Simulation summary

LuNbO2Se2 (space group P-4m2), P = 4 GPa / MACE-MPA-0 (machine-learned potential) / atomic volume 19.2 Å³ per atom
body-centered cubic Ni, P = 4.5 GPa / DFT-PBEsol / average Fermi velocity 2.571 10⁵ m/s / highest spin moment of any atom 0.488 Bohr magnetons / enthalpy relative to hcp 74.82 meV atom⁻¹; vs experiment: Ni (fcc, Fm-3m) at ambient pressure: ordered moment 0.6 μB (for Ni, 0 K, neutron diffraction)
BaSrCaMgSn2O8 (space group P3m1) / DFT (r2SCAN) (remark: doubtful) / harmonic average of the effective mass of holes over crystal directions 1.848 mₑ
CaCo2O4 (space group P-1), keeping the CaMn2O4 lattice / DFT-PBE / DOS within ~0.4 eV of EF 0.693 states/eV per atom / highest spin moment of any atom 1.567 Bohr magnetons
SiC (space group Imm2) / GFN1-xTB (tight binding) / atomic volume 11.5 Å³ per atom; vs experiment: SiC (R3m): volume 10.35 Å³/atom (diffraction)
AlBAsSb (space group R3m) / PET-OMAD-S (machine-learned potential) / E_form 0.05 eV/atom
InGa3N4 (space group P3m1), -1.6% uniaxial strain along [0001] / MACE-MPA-0 (machine-learned potential) / E_strained − E_unstrained 2.935 meV atom⁻¹ / axial stress under uniaxial loading (tensile positive) -4.604 GPa
Ta2VRu3B3 (space group Pmma) / DFT-PBE / highest spin moment of any atom 0.100 Bohr magnetons
Ti2NbVO8 (space group Pmmm), biaxially strained by -1% in the (100) plane / SevenNet-0 (machine-learned potential) / atomic volume 11.0 Å³ per atom
ordered Mo0.25W0.75Te2 (space group Imm2), uniaxial strain ε = -0.75% along [001] / rev-vdW-DF2 (remark: doubtful: the k-points may have missed a band edge, or a crossing of bands) / theoretical VBM–CBM gap 0.77 eV
ordered Cd0.8Zn0.2O (space group R-3m), biaxially strained by -0.8% in the (0001) plane / DFT-PBEsol / perpendicular strain ε⊥ along the (0001) normal 0.835 %
MnBi (space group P63/mmc), -1.5% biaxial strain in the (11-20) plane / DFT (LDA) / cell length a 4.100 Å / unit-cell edge length c 5.420 Å / ρ 10.96 g/cm3 / mean NN distance 2.721 Å / minimum first-shell distance around Mn 2.710 Å / distance from manganese to the furthest atom in its first coordination sphere 2.747 Å; vs experiment: unstrained MnBi (NiAs type, P63/mmc): a = 4.26, c = 6.08 Å; unstrained MnBi (low-temperature phase (LTP), P63/mmc): density 9.013 g/cm³ (calculated from unit cell)
NbPbSi2Ge4 (space group Pm) / DFT (r2SCAN) / DOS within ~0.4 eV of EF 0.364 states/eV per atom
LiSbTe2 (space group R-3m), biaxially strained by -1% in the (0001) plane / DFT-PBE / perpendicular strain ε⊥ along the (0001) normal 0.807 %
Ni2TeSe2O8 (space group C2/c) / PBE+U / highest spin moment of any atom 1.800 Bohr magnetons
MoReS4 (space group P-6m2), P = 2 GPa / optB88-vdW / atomic volume 17.6 Å³ per atom
Ga2Al2N3P (space group Cm), +3.6% uniaxial strain along [010] / DFT-PBE (remark: doubtful: the gap is so narrow that the bands may be crossed or inverted) / theoretical minimum direct band gap 0.143 eV
HgMg2S3 (space group P63mc) / PBE+D3 / atomic volume 23.6 Å³ per atom
ordered Sn0.5Ge0.5Se0.5Te0.5 (space group R3m) / DFT (LDA) / theoretical VBM–CBM gap 0.45 eV
Be3CdS3Se (space group R3m) / PET-OMat-S (machine-learned potential) / E_form -0.78 eV/atom
CsNa2CuSe2 (space group P4mm) / DFT-PBEsol / theoretical VBM–CBM gap 0.40 eV
GeSc2SeTe3 (space group Imm2) / PET-MAD-S 1.6 (machine-learned potential) (remark: without LO-TO splitting) / highest Γ-point phonon frequency 222 1/cm
Ag2AlGaTe4 (space group I-4) / DFT-PBE / elastic stiffness c33 53.72 GPa / elastic stiffness c44 22.53 GPa
Ti2N2O (space group Cmc2_1) / DFT-PBEsol / cell length a 10.03 Å / b lattice parameter 5.980 Å / unit-cell edge length c 5.427 Å / ρ 2.853 g/cm3 / mean NN distance 1.843 Å
BaPbZr2O6 (space group Pmm2), biaxially strained by -1.5% in the (001) plane / DFT (LDA) / me* 0.64 mₑ
KLaHf2O6 (space group Amm2) / MACE-MPA-0 (machine-learned potential) / atomic volume 14.1 Å³ per atom
CoRh (space group P-6m2) / DFT-PBE / theoretical VBM–CBM gap 0.00 eV
TaNb2N3 (space group I4/mmm) / DFT-PBEsol / DOS within ~0.2 eV of EF 0.449 states/eV per atom
Sc2Ge2Te5 (space group P-3m1) / rev-vdW-DF2 / theoretical minimum direct band gap 0.758 eV
Na2Mg2CTe (space group Pmm2) / PET-OMAD-S (machine-learned potential) / E_form 0.08 eV/atom
ordered InSe0.5S0.5, two-dimensional crystal, strained +1% along both in-plane axes / PBE+D4 / me* 0.21 mₑ
ScAgO3 (space group P6_3cm), P = 8 GPa / TPSS / atomic volume 11.9 Å³ per atom